crystal; symmetry; case; functional; remark; result; measured
Ag2GeS2Te; Imm2, #44; Cd replacing Ag (Cd(Ag)), 25% Cd-doped; DFT (r2SCAN); -; "lattice parameter a 4.483 angstrom; b lattice parameter 11.95 angstrom; length of lattice vector c 5.783 angstrom; ⟨d⟩ from the doped site to its 4 NNs 2.645 angstrom; per-atom volume change ΔV/V0 2.127 %"; -
In3Ru; -; slab cut parallel to the (100) plane, slab thickness of about 7 Å; DFT (PBEsol); -; "lattice parameter a 5.272 angstrom; b lattice parameter 8.462 angstrom; average distance from each atom to its closest neighbor 2.653 angstrom; vertical distance between the top and bottom atoms 6.452 angstrom"; -
Nb4W3; Fmmm; -; DFT (r2SCAN); -; "lattice parameter a 4.562 angstrom; b lattice parameter 4.561 angstrom; length of lattice vector c 22.84 angstrom; density ρ 12.90 g/cm3; average distance from each atom to its closest neighbor 2.783 angstrom; mean Nb–neighbor distance (14 nearest neighbors) 2.999 angstrom"; -
chalcopyrite AlAgSe2; I-42d, #122; Na replacing Al (Na(Al)), 25% Na-doped; DFT (r2SCAN); -; "lattice parameter a 5.939 angstrom; length of lattice vector c 11.65 angstrom; ⟨d⟩ from the doped site to its 4 NNs 2.766 angstrom; per-atom volume change ΔV/V0 4.299 %"; -
Au2LaGe2; I4/mmm, #139; Zn replacing Au (Zn(Au)), 1/10 substitution; DFT (r2SCAN); -; "lattice parameter a 4.445 angstrom; length of lattice vector c 10.53 angstrom; ⟨d⟩ from the doped site to its 4 NNs 2.603 angstrom; per-atom volume change ΔV/V0 -0.599 %"; -
Pt5S5Se3Te2; P3m1, #156; -; r²SCAN+D3(BJ); -; "lattice parameter a 3.710 angstrom; length of lattice vector c 25.37 angstrom"; -
Cr2NiTe4; I41/amd, #141; Ge replacing Cr (Ge(Cr)), 1/8 substitution; DFT (PBEsol); -; "lattice parameter a 7.717 angstrom; length of lattice vector c 10.88 angstrom; ⟨d⟩ from the doped site to its 6 NNs 2.816 angstrom; per-atom volume change ΔV/V0 0.895 %"; -
Cs2Sn2O3; R-3m; Ba substituting for Cs (site 2 of 2), 12.5% Ba; DFT (r2SCAN); -; "lattice parameter a 6.178 angstrom; length of lattice vector c 15.94 angstrom; ⟨d⟩ from the doped site to its 6 NNs 2.897 angstrom; per-atom volume change ΔV/V0 -4.469 %"; -
SrSi2-type BaSi2; -; Be replacing Si (Be(Si)), 6.25% Be-doped; DFT (r2SCAN); -; "lattice parameter a 6.718 angstrom; ⟨d⟩ from the doped site to its 3 NNs 2.359 angstrom; per-atom volume change ΔV/V0 -0.964 %"; -
MgBa2Ge2O7; P-421m, #113; -; hybrid DFT (HSE06); -; "lattice parameter a 8.391 angstrom; length of lattice vector c 5.567 angstrom"; -
Sr3CaHf4O12; Pm; Lu substituting for Hf (site 2 of 2), 1 in 8; DFT (r2SCAN); -; "lattice parameter a 5.728 angstrom; b lattice parameter 8.150 angstrom; length of lattice vector c 5.803 angstrom; ⟨d⟩ from the doped site to its 6 NNs 2.156 angstrom; per-atom volume change ΔV/V0 0.897 %"; -
Pt2S2SeTe; Cm; -; r²SCAN+rVV10; -; "lattice parameter a 12.41 angstrom; b lattice parameter 3.710 angstrom; length of lattice vector c 12.51 angstrom"; -
ZrIrCuAl; F-43m; -; DFT (r2SCAN); -; lattice parameter a 6.289 angstrom; -
CaMoO4; P4/nbm; -; hybrid DFT (HSE06); -; "lattice parameter a 5.622 angstrom; length of lattice vector c 4.938 angstrom; density ρ 4.255 g/cm3; average distance from each atom to its closest neighbor 1.888 angstrom; mean Ca–neighbor distance (8 nearest neighbors) 2.476 angstrom"; CaMoO4 (powellite (scheelite type), I41/a): density = 4.256 g/cm³ (298 K, X-ray density, X-ray diffraction)
CsCl-type CoSc; -; -; DFT (r2SCAN); -; "lattice parameter a 3.139 angstrom; density ρ 5.580 g/cm3; average distance from each atom to its closest neighbor 2.718 angstrom; shortest interatomic distance d_min 2.718 angstrom"; a = 3.16 Å (CsCl type)
WCaO4; I41/a, #88; Mn replacing Ca (Mn(Ca)), 25% Mn-doped; hybrid DFT (HSE06); -; "lattice parameter a 5.218 angstrom; length of lattice vector c 11.24 angstrom; ⟨d⟩ from the doped site to its 8 NNs 2.393 angstrom; per-atom volume change ΔV/V0 -3.060 %"; -
Sc3Cu2Zn; P4/mmm; -; DFT (r2SCAN); -; "lattice parameter a 3.261 angstrom; length of lattice vector c 9.907 angstrom"; -
MoZnO4; P2/c, #13; Na replacing Mo (Na(Mo)), 1/4 substitution; DFT (r2SCAN); doubtful: the cell may not be fully relaxed; "lattice parameter a 4.623 angstrom; ⟨d⟩ from the doped site to its 4 NNs 2.235 angstrom; per-atom volume change ΔV/V0 4.332 %"; -
TiZr2Hf3N6; P-3m1, #164; B replacing N (B(N)) (site 3 of 3), 1/24 substitution; DFT (r2SCAN); -; "lattice parameter a 3.194 angstrom; length of lattice vector c 15.64 angstrom; ⟨d⟩ from the doped site to its 6 NNs 2.221 angstrom; per-atom volume change ΔV/V0 0.723 %"; -
Zr2InGa2; P4/mbm; Pb substituting for Ga, 1 in 12; DFT (r2SCAN); -; "lattice parameter a 7.015 angstrom; length of lattice vector c 4.019 angstrom; d_avg (doped site to nearest atom) 2.596 angstrom; per-atom volume change ΔV/V0 2.221 %"; -
full-Heusler SnNi2Ti; -; -; DFT (r2SCAN); -; lattice parameter a 6.067 angstrom; a = 6.095 Å (full-Heusler cubic, powder)
CuPdSrGe2; I-4m2, #119; In replacing Ge (In(Ge)), 1/10 substitution; DFT (r2SCAN); -; "lattice parameter a 4.377 angstrom; length of lattice vector c 10.26 angstrom; ⟨d⟩ from the doped site to its 5 NNs 2.755 angstrom; per-atom volume change ΔV/V0 2.297 %"; -
AlIn4Sb5; F222, #22; -; DFT (r2SCAN); -; "lattice parameter a 6.474 angstrom; b lattice parameter 6.474 angstrom; length of lattice vector c 32.41 angstrom"; -
Nb2Ti4CN5; C2/m, #12; Cl replacing N (Cl(N)) (site 3 of 3), 1/15 substitution; DFT (r2SCAN); -; "lattice parameter a 10.29 angstrom; b lattice parameter 3.066 angstrom; length of lattice vector c 8.717 angstrom; ⟨d⟩ from the doped site to its 6 NNs 2.441 angstrom; per-atom volume change ΔV/V0 3.394 %"; -
Al4Pt2RhRu; P4mm, #99; Mn replacing Ru (Mn(Ru)), 1/4 substitution; DFT (r2SCAN); -; "lattice parameter a 3.087 angstrom; length of lattice vector c 11.62 angstrom; ⟨d⟩ from the doped site to its 8 NNs 2.652 angstrom; per-atom volume change ΔV/V0 0.532 %"; -
Ti2HfSiC4; P3m1, #156; -; DFT (r2SCAN); -; "lattice parameter a 3.368 angstrom; length of lattice vector c 10.61 angstrom"; -
AgAuPt2Sc4; R-3m, #166; -; DFT (r2SCAN); -; "lattice parameter a 4.711 angstrom; length of lattice vector c 23.18 angstrom; density ρ 9.779 g/cm3; average distance from each atom to its closest neighbor 2.854 angstrom; shortest interatomic distance d_min 2.826 angstrom"; -
ZrS3; P21/m, #11; Y replacing Zr (Y(Zr)), 1/8 substitution; r²SCAN+D3(BJ); -; "lattice parameter a 5.163 angstrom; b lattice parameter 3.655 angstrom; length of lattice vector c 9.058 angstrom; ⟨d⟩ from the doped site to its 8 NNs 2.777 angstrom; per-atom volume change ΔV/V0 1.817 %"; -
Ga2Pt2Ca; I4/mmm, #139; -; DFT (r2SCAN); -; "lattice parameter a 4.124 angstrom; length of lattice vector c 11.17 angstrom; density ρ 9.960 g/cm3; average distance from each atom to its closest neighbor 2.661 angstrom; shortest interatomic distance d_min 2.525 angstrom"; -
AuSr8P5; I-4, #82; As replacing P (As(P)) (site 2 of 2), 1/10 substitution; DFT (r2SCAN); -; "lattice parameter a 9.366 angstrom; length of lattice vector c 9.270 angstrom; ⟨d⟩ from the doped site to its 8 NNs 3.248 angstrom; per-atom volume change ΔV/V0 0.633 %"; -
Al2In5Sb7; P1, #1; -; DFT (r2SCAN); -; "lattice parameter a 6.442 angstrom; b lattice parameter 7.887 angstrom; length of lattice vector c 10.18 angstrom"; -
TiTa4; R-3m; -; DFT (r2SCAN); -; "lattice parameter a 4.667 angstrom; length of lattice vector c 14.20 angstrom"; -